Formula & Space group & System & Functional & Remark & Result & observed \\
\hline
rhombohedral SnGeBi$_{2}$Te$_{5}$ & R3m, no. 160 & +1.6% [1$\bar{1}$00] uniaxial strain & rVV10 & without LO-TO splitting & top optical phonon 159 cm-1 & - \\
tetragonal Ru-Pt compound RuPt & P4/mmm, no. 123 & - & DFT-r2SCAN & - & lowest optical phonon at the zone centre (negative if imaginary) 157.7 cm⁻¹ & - \\
ZnBiO2I & I4mm & - & DFT-PBEsol & doubtful: the cell is unstable against strain in DFT & elastic constant C11 108.3 GPa; elastic constant C12 47.60 GPa; elastic constant C13 8.86 GPa; elastic constant C33 41.54 GPa; elastic constant C44 -15.16 GPa & - \\
K5CuSb2 & R-3m & - & DFT-PBEsol & - & computed band gap 0.8 eV & - \\
A15 vanadium-gallium & Pm$\bar{3}$n, no. 223 & -1.5% biaxial strain parallel to (001) & DFT (LDA) & - & density of states within about 0.2 eV of the Fermi level 1.581 states/eV per atom; energy relative to the unstrained cell 1.835 meV/atom; mean in-plane stress, positive in tension -2.019 GPa & - \\
Cu2Al2SeS3 & C2 & - & PET-MAD-S 1.6 (machine-learned potential) & - & volume 19 Å³/atom & - \\
trigonal cesium rubidium potassium arsenide (CsRb$_{3}$K$_{2}$As$_{2}$) & P3m1, no. 156 & +2% [0001] uniaxial strain & SevenNet-0 (machine-learned potential) & - & lowest optical phonon at the zone centre (negative if imaginary) 34.15 cm⁻¹ & - \\
monoclinic Cu$_{2}$SbPS$_{8}$ & C2, no. 5 & - & AK13 & doubtful & mean electron mass 1.94 m_e & - \\
h-boron nitride & P6$_{3}$/mmc, no. 194 & [1$\bar{1}$00]–[0001] shear strain: +3% & r²SCAN+rVV10 & - & energy relative to the unstrained cell 0.150 meV/atom; shear stress 0.181 GPa & - \\
rhombohedral CdHgSTe & R3m, no. 160 & -1.2% biaxial strain parallel to (10$\bar{1}$0) & DFT-HSE06 & - & volume 30 Å³/atom & - \\
Mo3Rh2Co & P-6m2 & at 4 GPa & PET-OMat-S (machine-learned potential) & - & volume 14 Å³/atom & - \\
LaRu2SiAs & I4mm & -1% biaxial strain in the (001) plane & PBEsol+DMFT & - & largest lasting moment of a d shell in the paramagnet 0.045 μB; largest instantaneous moment of a d shell 1.446 μB; mass enhancement of the quasiparticles 1.078 & - \\
spinel MgV$_{2}$O$_{4}$ & Fd$\bar{3}$m, no. 227 & - & DFT-PBEsol & not the ground state & lowest optical phonon at the zone centre (negative if imaginary) 24.77 cm⁻¹ & - \\
Ni1 Pt1 Ru1 Si3 & R3m, #160 & - & DFT-r2SCAN & - & energy of formation -0.3 eV/atom & - \\
tetragonal Sr$_{2}$Cu$_{2}$HgO$_{2}$Se$_{2}$ & I4/mmm, no. 139 & - & DFT-r2SCAN & - & lowest optical phonon at the zone centre (negative if imaginary) -30.63 cm⁻¹ & - \\
rhombohedral strontium carbonate (SrCO$_{3}$) & R3m, no. 160 & -1% [1$\bar{1}$00] uniaxial strain & PBEsol+D3(BJ) & - & volume 12 Å³/atom & unstrained SrCO3 (Pnma): volume = 12.84 Å³/atom (diffraction) \\